Calculated properties

Compound; Space group; Case; Functional; Remark; Result; lab value
Ti6RuCu5; Cmm2; -; GGA-PBEsol; -; V/N 13.9 Å3/atom; -
HgPb2Br4; C2/m; (001) slab, 7.2-Å-thick slab; HSE06 hybrid DFT; -; electron affinity (EA) 4.46 eV; -
NbWS3Se; Pm; neutral Nb monovacancy, vs. pure elements, 36 atoms/cell; r2SCAN+D3(BJ)+SOC; doubtful: it includes the strain energy of another functional's geometry; energy of formation 6.91 eV; -
NbNi2; I4/mmm; neutral Ni antisite on the Nb site, 27-atom supercell, Ni-rich conditions; DFT-LDA; doubtful: it includes the strain energy of another functional's geometry; energy of formation 0.71 eV; -
Mg2CdZn2Se5; I-4m2; -; PET-OMat-S (machine-learned potential); -; "elastic constant C44 25.53 GPa; ν_VRH 0.324; polycrystalline P-wave velocity 4.109 km s⁻¹; transverse elastic wave velocity in the polycrystal 2.095 km s⁻¹; Debye temperature (elastic) 235.5 K"; -
pyroxene CaZnGe2O6; -; -; GGA-PBEsol; -; V/N 11.9 Å3/atom; volume = 12.01 Å³/atom (298 K, diffraction)
Ag2SnSTe2; Cmc2_1; (100) slab, 6.6-Å-thick slab; PET-OMat-S (machine-learned potential); -; surface energy per unit area 0.09 J m-2; -
Ti2CrCo; Fm-3m; (110) slab, 6.3-Å-thick slab; GGA-PBEsol; -; surface energy per unit area 2.56 J m-2; -
Hf7NbRh2Zn2; I4/mmm; distant pair; GAM; doubtful: it includes the strain energy of another functional's geometry; pair association energy (negative favors association) 0.005 eV; -
Mg4Sn3Ge3O16; P3m1; neutral Mg monovacancy (site 2 of 4), vs. pure elements, 26 atoms/cell; r2SCAN meta-GGA; -; energy of formation 10.50 eV; -
Si6CSn2Ge3; C2; -; GGA-PBEsol; -; excess enthalpy over a mechanical mixture of C2 Si6CGe5 and C2 Si6CSn5 12.51 meV/atom; -
SnGeTe3; Ima2; (010) slab, 6.3-Å-thick slab; r2SCAN meta-GGA; -; electronic density of states near the Fermi level (within about 0.2 eV) 0.265 states/eV per atom; -
RbKCaH4; I4mm; (100) slab, 8.8-Å-thick slab; HSE06 hybrid DFT; -; "film thickness (nucleus to nucleus) 6.953 angstrom; minimum nearest-neighbour distance 2.200 angstrom"; -
Mg4AuSn; R-3m; neutral Au interstitial, 24-atom cell; rMS-RPBEl; -; electronic density of states near the Fermi level (within about 0.4 eV) 0.348 states/eV per atom; -
Cs2KMoF6; Fm-3m; Ba substituting for Cs, 1 of 6 replaced; r2SCAN meta-GGA; -; "lattice parameter a 9.142 angstrom; average distance from the dopant site to its 12 nearest neighbors 2.990 angstrom; ΔV_atom/V_atom -1.824 %"; -
LiLuSTe; P3m1; (11-20) slab, 8.2-Å-thick slab; HSE06 hybrid DFT; -; ionization energy 5.81 eV; -
Zr2TiSn2Se10; C2/m; neutral Se monovacancy (next to 2 Ti and 1 Zr), supercell of 30 atoms; r2SCAN+D3(BJ); -; "average outward movement of the atoms coordinating the defect site 0.407 angstrom; greatest distance moved by any host atom 0.499 angstrom"; -
VWMoRu; F-43m; (110) slab, 6.5-Å-thick slab; GGA-PBEsol; -; electronic density of states near the Fermi level (within about 0.2 eV) 1.102 states/eV per atom; -
MgCo3Al2; P4/mmm; (110) slab, 8.1-Å-thick slab; r2SCAN meta-GGA; -; magnetic moment 0.39 μB per atom; -
Zr3O2; R-3c; (10-11) slab, 9.2-Å-thick slab; HSE06 hybrid DFT; doubtful: it includes the strain energy of another functional's geometry; surface energy per unit area 1.75 J m-2; -
Y4RuIr; C2/c; neutral Ru monovacancy, vs. pure elements, 24 atoms/cell; r2SCAN meta-GGA; -; energy of formation 1.80 eV; -
HfZrS2Te2; -; two-dimensional crystal; SCAN+rVV10; -; E_vac − EF 5.07 eV; -
RuCu; -; film, in (11-20) orientation,, ~8 Å thick, outermost Ru replaced by Mn; DFT-LDA; -; "electronic density of states near the Fermi level (within about 0.2 eV) 0.968 states/eV per atom; spin polarisation near the Fermi level 24.02 %; maximum atom-resolved spin moment 3.918 Bohr magnetons"; -
Co5RuGe2Si; Amm2; -; HSE06 hybrid DFT; doubtful: it relaxed to a cell whose proportions differ from the given one's by over 8%; V/N 12.8 Å3/atom; -
TaPd3; -; film, in (10-10) orientation,, ~14 Å slab cut parallel to {10-10} of the hexagonal parent structure, with Ni occupying the outermost Pd sites; GGA-PBEsol; -; electronic density of states near the Fermi level (within about 0.2 eV) 0.591 states/eV per atom; -
MgSc2B6; P6/mmm; (10-10) slab, 18.6-Å-thick slab; HSEsol; doubtful; E_vac − EF 3.85 eV; -
Mg2Y2AgAu3; I4mm; -; r2SCAN+SOC; -; V/N 20.4 Å3/atom; -
SnBi2As2S7; Cm; -; LC-ωPBE; doubtful: it includes the strain energy of another functional's geometry; excess enthalpy over a mechanical mixture of Cm SnBi4S7 and Cm SnAs4S7 196.8 meV/atom; -
Mn6Al2GaB6; C2/m; -; SevenNet-l3i5 (machine-learned potential); -; bulk modulus 235 GPa; -
Sc6ZnBi2; P-62m; neutral Zn antisite on the Bi site, supercell of 27 atoms; HSE06 hybrid DFT; -; electronic density of states near the Fermi level (within about 0.4 eV) 0.881 states/eV per atom; -
Ag7Cu3; P4/mmm; -; GGA-PBEsol; -; V/N 15.1 Å3/atom; -
ScAlGe; C2/m; (100) slab, 4.1-Å-thick slab; DFT-LDA; -; E_vac − EF 3.69 eV; -